Ba₂Mn₂Sb₂O [P6₃/mmc], at 300 K; r2SCAN+rVV10; κph: 4.3 W/(m·K); monoisotopic lattice thermal conductivity: 4.4 W/(m·K); lattice thermal conductivity κL for 100 nm grains: 2.9 W/(m·K); lattice heat diffusivity: 3.0 mm²/s; CV: 1.44 MJ/(m³ K); mode-heat-capacity-weighted average anharmonic linewidth as a percentage of frequency: 0.97
indium gallium zinc oxide [Cmcm], at 600 K; DFT-r2SCAN; lattice thermal conductivity along the a axis: 7.6 W/(m·K); κL along b: 7.4 W/(m·K); κL along c: 11 W/(m·K)
La₂YScO₆ [P2₁/c], at 300 K; DFT-r2SCAN; κph: 2.7 W/(m·K); monoisotopic lattice thermal conductivity: 2.7 W/(m·K); lattice thermal conductivity κL for 100 nm grains: 2.0 W/(m·K); lattice heat diffusivity: 1.1 mm²/s; CV: 2.40 MJ/(m³ K); mode-heat-capacity-weighted average anharmonic linewidth as a percentage of frequency: 3.5
monoclinic perovskite bismuth scandate, at 300 K; DFT-r2SCAN; κph: 2.5 W/(m·K); monoisotopic lattice thermal conductivity: 2.5 W/(m·K); lattice thermal conductivity κL for 100 nm grains: 2.0 W/(m·K); lattice heat diffusivity: 1.0 mm²/s; CV: 2.45 MJ/(m³ K); mode-heat-capacity-weighted average anharmonic linewidth as a percentage of frequency: 3.0
CoAuO₂ [P6₃/mmc], at 600 K; r2SCAN+U; lattice thermal conductivity along the a axis: 36 W/(m·K); κL along b: 36 W/(m·K); κL along c: 18 W/(m·K)
ordered Ga₀.₂₅Al₀.₇₅Sb [P4̄3m], at 300 K; r2SCAN+rVV10; κph: 41 W/(m·K); monoisotopic lattice thermal conductivity: 42 W/(m·K); lattice thermal conductivity κL for 100 nm grains: 10 W/(m·K); lattice heat diffusivity: 32 mm²/s; CV: 1.31 MJ/(m³ K); mode-heat-capacity-weighted average anharmonic linewidth as a percentage of frequency: 0.33
AlCmO₃ [R3̄c], at 600 K; DFT-r2SCAN; κph: 3.5 W/(m·K); monoisotopic lattice thermal conductivity: 3.5 W/(m·K); lattice thermal conductivity κL for 100 nm grains: 3.3 W/(m·K); lattice heat diffusivity: 0.98 mm²/s; CV: 3.61 MJ/(m³ K); mode-heat-capacity-weighted average anharmonic linewidth as a percentage of frequency: 5.4
La₂O₂(O₂) [C2/m], at 600 K; DFT-r2SCAN; κph: 4.3 W/(m·K); monoisotopic lattice thermal conductivity: 4.3 W/(m·K); lattice thermal conductivity κL for 100 nm grains: 3.3 W/(m·K); lattice heat diffusivity: 1.7 mm²/s; CV: 2.54 MJ/(m³ K); mode-heat-capacity-weighted average anharmonic linewidth as a percentage of frequency: 5.9
GaTeF [Pnnm], at 300 K; r2SCAN+rVV10; κph: 1.9 W/(m·K); monoisotopic lattice thermal conductivity: 1.9 W/(m·K); lattice thermal conductivity κL for 100 nm grains: 1.4 W/(m·K); lattice heat diffusivity: 1.2 mm²/s; CV: 1.65 MJ/(m³ K); mode-heat-capacity-weighted average anharmonic linewidth as a percentage of frequency: 3.2
rock-salt CaTe [Fm-3m], at 600 K; r2SCAN+rVV10; κph: 5.2 W/(m·K); monoisotopic lattice thermal conductivity: 5.3 W/(m·K); lattice thermal conductivity κL for 100 nm grains: 3.3 W/(m·K); lattice heat diffusivity: 4.0 mm²/s; CV: 1.28 MJ/(m³ K); mode-heat-capacity-weighted average anharmonic linewidth as a percentage of frequency: 3.2
Ag₂Cr₃SbS₈ [R3̄m], at 600 K; DFT-r2SCAN; κph: 2.1 W/(m·K); monoisotopic lattice thermal conductivity: 2.2 W/(m·K); lattice thermal conductivity κL for 100 nm grains: 1.6 W/(m·K); lattice heat diffusivity: 1.0 mm²/s; CV: 2.05 MJ/(m³ K); mode-heat-capacity-weighted average anharmonic linewidth as a percentage of frequency: 2.7
HfZr₂Ni₄Sb₄ [I4̄2m], at 300 K; DFT-r2SCAN; κph: 7.8 W/(m·K); monoisotopic lattice thermal conductivity: 8.0 W/(m·K); lattice thermal conductivity κL for 100 nm grains: 4.5 W/(m·K); lattice heat diffusivity: 4.0 mm²/s; CV: 1.95 MJ/(m³ K); mode-heat-capacity-weighted average anharmonic linewidth as a percentage of frequency: 0.65
MgMnF4 [P21/c], at 300 K; r2SCAN+U; lattice thermal conductivity along the a axis: 6.2 W/(m·K); κL along b: 5.8 W/(m·K); κL along c: 6.9 W/(m·K)
Ba₃Mn₂O₆ [I4/mmm], at 300 K; r2SCAN+U; lattice thermal conductivity along the a axis: 4.3 W/(m·K); κL along b: 4.3 W/(m·K); κL along c: 3.0 W/(m·K)
indium oxide [Pbca], at 600 K; DFT-r2SCAN; κph: 4.7 W/(m·K); monoisotopic lattice thermal conductivity: 4.7 W/(m·K); lattice thermal conductivity κL for 100 nm grains: 3.4 W/(m·K); lattice heat diffusivity: 1.5 mm²/s; CV: 3.11 MJ/(m³ K); mode-heat-capacity-weighted average anharmonic linewidth as a percentage of frequency: 4.3
Ho2ZnS4 [Pnma], at 600 K; DFT-r2SCAN; lattice thermal conductivity along the a axis: 1.6 W/(m·K); κL along b: 2.3 W/(m·K); κL along c: 2.1 W/(m·K)
Sr₂Co(SeO₃)₃ [P1̄], at 300 K; r2SCAN+U; lattice thermal conductivity along the a axis: 1.2 W/(m·K); κL along b: 1.2 W/(m·K); κL along c: 1.5 W/(m·K)
Ba2Lu2O5 [Ima2], at 600 K; DFT-r2SCAN; lattice thermal conductivity along the a axis: 1.5 W/(m·K); κL along b: 1.5 W/(m·K); κL along c: 1.5 W/(m·K)
Cd₂GeP₄ [Pnma], at 600 K; DFT-r2SCAN; κph: 2.2 W/(m·K); monoisotopic lattice thermal conductivity: 2.3 W/(m·K); lattice thermal conductivity κL for 100 nm grains: 1.5 W/(m·K); lattice heat diffusivity: 1.2 mm²/s; CV: 1.83 MJ/(m³ K); mode-heat-capacity-weighted average anharmonic linewidth as a percentage of frequency: 2.8
CrOCl [Pmmn], at 300 K; r2SCAN+U+rVV10; lattice thermal conductivity along the a axis: 48 W/(m·K); κL along b: 35 W/(m·K); κL along c: 1.9 W/(m·K); vs measured: thermal conductivity 21.6 W/(m K) (single crystal, in the basal plane, 300 K, frequency-domain thermoreflectance), thermal conductivity 2.18 W/(m K) (single crystal, along c, 300 K, frequency-domain thermoreflectance)
YAsS₃ [Ama2], at 600 K; r2SCAN+rVV10; κph: 0.74 W/(m·K); monoisotopic lattice thermal conductivity: 0.74 W/(m·K); lattice thermal conductivity κL for 100 nm grains: 0.68 W/(m·K); lattice heat diffusivity: 0.49 mm²/s; CV: 1.51 MJ/(m³ K); mode-heat-capacity-weighted average anharmonic linewidth as a percentage of frequency: 7.9
chalcopyrite In₀.₅Ga₀.₅As, at 300 K; r2SCAN+rVV10; κph: 17 W/(m·K); monoisotopic lattice thermal conductivity: 17 W/(m·K); lattice thermal conductivity κL for 100 nm grains: 6.1 W/(m·K); lattice heat diffusivity: 11 mm²/s; CV: 1.55 MJ/(m³ K); mode-heat-capacity-weighted average anharmonic linewidth as a percentage of frequency: 0.79; vs measured: In0.5Ga0.5As (alloy, F-43m): thermal conductivity 0.05 W/(cm K) (polycrystal, lattice part, minimum of the alloy series)
zirconium digermanide [Cmcm], at 600 K; DFT-r2SCAN (remark: metallic, and in good metals electrons carry most of the heat; by r2SCAN, their part is 27 W/(m K) at 300 K; the lattice part leaves out scattering by electrons, so may be too high); κph: 6.9 W/(m·K); monoisotopic lattice thermal conductivity: 7.3 W/(m·K); lattice thermal conductivity κL for 100 nm grains: 5.6 W/(m·K); lattice heat diffusivity: 3.1 mm²/s; CV: 2.24 MJ/(m³ K); mode-heat-capacity-weighted average anharmonic linewidth as a percentage of frequency: 1.4
GaVF6 [R-3], at 600 K; r2SCAN+U; κph: 4.8 W/(m·K); monoisotopic lattice thermal conductivity: 4.8 W/(m·K); lattice thermal conductivity κL for 100 nm grains: 4.2 W/(m·K); lattice heat diffusivity: 1.5 mm²/s; CV: 3.26 MJ/(m³ K); mode-heat-capacity-weighted average anharmonic linewidth as a percentage of frequency: 5.1
α-rubidium telluride, at 300 K; r2SCAN+rVV10; lattice thermal conductivity along the a axis: 0.45 W/(m·K); κL along b: 0.41 W/(m·K); κL along c: 0.50 W/(m·K)
Ba2FeScO5 [P21/m], at 600 K; r2SCAN+U; lattice thermal conductivity along the a axis: 1.5 W/(m·K); κL along b: 2.0 W/(m·K); κL along c: 1.6 W/(m·K)
LaAgMgTe₃ [P2₁/m], at 300 K; r2SCAN+rVV10; κph: 0.91 W/(m·K); monoisotopic lattice thermal conductivity: 0.91 W/(m·K); lattice thermal conductivity κL for 100 nm grains: 0.72 W/(m·K); lattice heat diffusivity: 0.64 mm²/s; CV: 1.41 MJ/(m³ K); mode-heat-capacity-weighted average anharmonic linewidth as a percentage of frequency: 4.6
AlRhF₆ [R3̄], at 300 K; DFT-r2SCAN; κph: 20 W/(m·K); monoisotopic lattice thermal conductivity: 20 W/(m·K); lattice thermal conductivity κL for 100 nm grains: 12 W/(m·K); lattice heat diffusivity: 6.8 mm²/s; CV: 2.87 MJ/(m³ K); mode-heat-capacity-weighted average anharmonic linewidth as a percentage of frequency: 1.2
palladium metaarsenate [P3̄1m], at 600 K; DFT-r2SCAN; lattice thermal conductivity along the a axis: 11 W/(m·K); κL along b: 11 W/(m·K); κL along c: 6.1 W/(m·K)
Ca₂GaSbO₆ [P2₁/c], at 300 K; DFT-r2SCAN; lattice thermal conductivity along the a axis: 6.5 W/(m·K); κL along b: 6.1 W/(m·K); κL along c: 7.0 W/(m·K)
BaMg2Ga2N4 [Cm], at 600 K; DFT-r2SCAN; κph: 4.0 W/(m·K); monoisotopic lattice thermal conductivity: 4.0 W/(m·K); lattice thermal conductivity κL for 100 nm grains: 2.8 W/(m·K); lattice heat diffusivity: 1.4 mm²/s; CV: 2.88 MJ/(m³ K); mode-heat-capacity-weighted average anharmonic linewidth as a percentage of frequency: 3.0
YVS₃ [Pnma], at 300 K; DFT-r2SCAN; lattice thermal conductivity along the a axis: 3.4 W/(m·K); κL along b: 2.6 W/(m·K); κL along c: 2.6 W/(m·K)